Calculated properties

## Fe3As (Pm-3m), (111) surface, 4.1 Å film
HSE06 results
remark: doubtful: it includes the strain energy of another functional's geometry
surface energy γ: 1.27 J/m^2

## Mg3Gd (Fm-3m), neutral Mg-on-Gd antisite, 32-atom cell, Mg-rich
HSE06 results
remark: not the ground state; doubtful: it includes the strain energy of another functional's geometry
formation energy: 0.12 eV

## cubic Sc3Ga (Pm-3m), neutral V_Ga, 32-site supercell
LDA results
density of states within about 0.4 eV of the Fermi energy: 1.495 states/eV per atom

## rhombohedral BeHgS2 (R3m)
r2SCAN results
atomic volume: 19.6 Å³ per atom

## tetragonal Ti8MnCu3 (P4/mmm), Cd_Cu (site 1 of 2), site fraction 1/12
r2SCAN results
substitution energy: 0.55 eV

## monoclinic Hf4Zn2In5 (P2/m)
PBEsol results
ΔEf: -0.22 eV per atom

## TiV3 (Fm-3m), neutral Ti vacancy, 32-atom cell
HSE06 results
density of states within about 0.4 eV of the Fermi energy: 1.175 states/eV per atom

## HfMoSi (Pnma)
PBEsol results
atomic volume: 16.2 Å³ per atom

## monoclinic Na4Zn2FeCuF12 (Cm)
PBEsol+DMFT results
maximum dynamically screened moment of a d shell in the paramagnetic state: 3.888 μB
largest instantaneous d-shell magnetic moment: 3.901 μB

## orthorhombic OsGa2 (Fddd)
PBEsol results
atomic volume: 14.0 Å³ per atom

## (100) monoclinic TaNb3Ti2C6 surface (C2/m), t_film = 9.3 Å
r2SCAN results
density of states within about 0.2 eV of the Fermi energy: 0.397 states/eV per atom

## tetragonal Y2Mn3FeSi4 (P-4m2), Ni_Fe, site fraction 1/4
r2SCAN results
cell parameter a: 3.881 Å
c-axis length: 10.39 Å
average bond length at the dopant site (4 nearest neighbors): 2.346 Å
volume change per atom: 0.110 %

## (010) orthorhombic Ti5Nb surface (Amm2), t_film = 4.9 Å
r2SCAN results
density of states within about 0.2 eV of the Fermi energy: 1.590 states/eV per atom

## (110) tetragonal Au3Cu2Ge surface (P4/mmm), t_film = 8.8 Å
PBEsol results
remark: doubtful
density of states within about 0.2 eV of the Fermi energy: 0.270 states/eV per atom

## tetragonal Hf2Ir2CoNiAl2 (P-4m2)
MACE-MPA-0 (machine-learned potential) results
atomic volume: 15.0 Å³ per atom

## CoNiZnGe (F-43m)
PBEsol results
ΔEf: -0.21 eV per atom

## ordered CaGa1.5Al0.5, (010) film, ~9 Å thick, indexed on the ordered crystal's axes, outermost Al replaced by Zn
HSE06 results
calculated band gap: 0.00 eV

## trigonal Bi3Te2S (P-3m1)
r2SCAN+D3(BJ) results
cell parameter a: 4.322 Å
c-axis length: 23.85 Å
measured: a = 4.316, c = 23.43 Å (sulphotsumoite)

## (100) tetragonal Sc5GeTe4 surface (I4/m), t_film = 18.2 Å
HSE06 results
work function: 3.09 eV

## (010) orthorhombic RaSrCdSb2 surface (Cmc2_1), t_film = 9.4 Å
HSE06 results
calculated band gap: 0.90 eV

## wolframite-type magnesium tungsten oxide (P2/c), Y_Mg, site fraction 1/4
HSE06 results
calculated maximum gap around the Fermi energy: 3.656 eV
calculated energy gap between occupied and unoccupied states: 1.249 eV
net spin magnetisation per cell: 1 μB
measured: undoped MgWO4 (P2/c): band gap 4.95 eV (77 K, excitation threshold of thermally stimulated luminescence)

## cubic Ca6Mg2N (Fm-3m), neutral Ca_i, pure-element reservoirs, 36-atom supercell
LDA results
remark: doubtful: it includes the strain energy of another functional's geometry
formation energy: 2.07 eV

## (010) orthorhombic barium zinc oxide surface (Pna2_1), t_film = 11.0 Å
HSE12 results
calculated direct gap Eg,dir: 3.944 eV

## MgPbSe2 (R3m)
r2SCAN+rVV10 results
harmonic average of the effective mass of holes over crystal directions: 0.393 m0

## Pt2Si (I4/mmm), Ag substituting for Si, 1 in 8
PBEsol results
remark: doubtful
substitution energy: 3.34 eV

## tetragonal Ba2MgS2I2 (I4/mmm)
MS2 results
calculated band gap: 2.67 eV

## BaMgGa4 (P6/mmm)
TPSS results
remark: doubtful: it includes the strain energy of another functional's geometry
ΔEf: -0.38 eV per atom

## CsInBr3 (R-3)
PBEsol results
calculated direct gap Eg,dir: 1.230 eV

## cubic strontium titanium oxide (Pm-3m), Co_Ti, site fraction 1/8
LAK results
remark: doubtful: the cell's symmetry or starting geometry may have kept it from a lower structure
calculated maximum gap around the Fermi energy: 1.113 eV
calculated energy gap between occupied and unoccupied states: 0.247 eV
measured: undoped SrTiO3 (Pm-3m): band gap 3.2 eV (bulk)

## (11-20) trigonal InGa3N2As2 surface (P3m1), t_film = 7.2 Å
PBEsol results
calculated band gap: 0.54 eV

## C54 titanium disilicide (Fddd), Ir_Si, site fraction 1/24
r2SCAN results
substitution energy: 0.85 eV

## post-perovskite MgGeO3 (Cmcm), P substituting for Mg, 1 in 6
r2SCAN results
cell parameter a: 2.855 Å
lattice constant b: 9.719 Å
c-axis length: 7.642 Å
average bond length at the dopant site (8 nearest neighbors): 2.331 Å
volume change per atom: 15.55 %